DFT results

| Crystal | Symmetry | System | experiment | Method | Remark | Result |
|---|---|---|---|---|---|---|
| LaCuOTe | P4/nmm | using the r²SCAN-relaxed structure | band gap = 2.29 eV (powder, 293 K, diffuse reflectance) | an optimally tuned hybrid with spin-orbit coupling | - | calculated VBM–CBM gap 2.3 eV |
| monoclinic CuO | - | - | - | rVV10 | the same as without the splitting, since it is a metal in rVV10 | NAC-corrected ω_max at Γ 518 cm-1 |
| skutterudite CeOs4P12 | - | - | optical gap = 0.3 eV (filled skutterudite, optical) | r2SCANh | - | calculated smallest valence-to-conduction band separation at the same k-point 0.57 eV |
| CaTi2O4-type MgCr2O4 | - | - | - | LAK | - | shear modulus of a randomly oriented polycrystal 99.3 GPa; effective isotropic Young modulus Y 255 GPa; isotropic transverse contraction ratio 0.285; C11 394 GPa; C12 104 GPa; C13 66.9 GPa |